First-principles data

According to SevenNet-l3i5 (machine-learned potential), gadolinium scandium oxide (GdScO3) [Pnma] (+3% strain along [100], no Poisson relaxation) (remark: without LO-TO splitting) has a highest zone-center phonon frequency of 603 cm⁻¹. Experiment gives unstrained GdScO3 (Pnma) a highest zone-centre phonon of 669 cm⁻¹ (single crystal, polarized Raman scattering at room temperature).
According to DFT-PBEsol, As2CuSr2Zn [P-6m2] (remark: without LO-TO splitting) has a highest zone-center phonon frequency of 243 cm⁻¹.
At the DFT (r2SCAN) level, AgCu8 [I4/mmm] ((001)-plane biaxial strain: +1.6%) (remark: without LO-TO splitting) shows a highest zone-center phonon frequency of 249 cm⁻¹.
According to SG4, PdSe2 [Pa-3] (at 16 GPa) (remark: without LO-TO splitting) has a highest zone-center phonon frequency of 259 cm⁻¹. Experimentally, PdSe2 (orthorhombic puckered pentagonal layered, Pbca) at ambient pressure has a highest zone-centre phonon of 271.5 cm⁻¹ (300 K, Raman).
At the PET-OMat-S (machine-learned potential) level, La4N2S2Se [C2/m] (remark: without LO-TO splitting) shows a highest zone-center phonon frequency of 540 cm⁻¹.
At the DFT-PBEsol level, HfO8SiSn2 [Cmm2] (remark: without LO-TO splitting) shows a highest zone-center phonon frequency of 800 cm⁻¹.
At the DFT-PBEsol level, CoF6Y [R-3] (remark: without LO-TO splitting) shows a highest zone-center phonon frequency of 612 cm⁻¹.
At the DFT (LDA) level, MgY2Te4 [R-3m] (remark: without LO-TO splitting) shows a highest zone-center phonon frequency of 248 cm⁻¹.
According to r2SCAN+D3(BJ)-ATM, AgNaRb2Se4Ti [C222] (remark: without LO-TO splitting) has a highest zone-center phonon frequency of 334 cm⁻¹.
At the DFT-PBEsol level, K2PtSe2 [Immm] (remark: without LO-TO splitting) shows a highest zone-center phonon frequency of 219 cm⁻¹.
According to hybrid DFT (HSE06), AgTi3 [Pm-3n] ((001)-plane biaxial strain: -3%, cell clamped out of plane) (remark: without LO-TO splitting) has a highest zone-center phonon frequency of 328 cm⁻¹.
According to DFT-PBEsol, Si6VWZr [Fmm2] (remark: without LO-TO splitting) has a highest zone-center phonon frequency of 401 cm⁻¹.
At the SevenNet-0 (machine-learned potential) level, Al3Ga2Hf [P-4m2] (remark: without LO-TO splitting) shows a highest zone-center phonon frequency of 283 cm⁻¹.
According to SevenNet-l3i5+D3(BJ) (machine-learned potential), CaCd2Te4Zn [R3m] (remark: without LO-TO splitting) has a highest zone-center phonon frequency of 228 cm⁻¹.
According to DFT-PBEsol, GaPSSe3 [P1] ((001)-plane biaxial strain: +1.5%) (remark: without LO-TO splitting) has a highest zone-center phonon frequency of 501 cm⁻¹.
At the BEEF-vdW level, α′-Ag3In (remark: without LO-TO splitting) shows a highest zone-center phonon frequency of 134 cm⁻¹.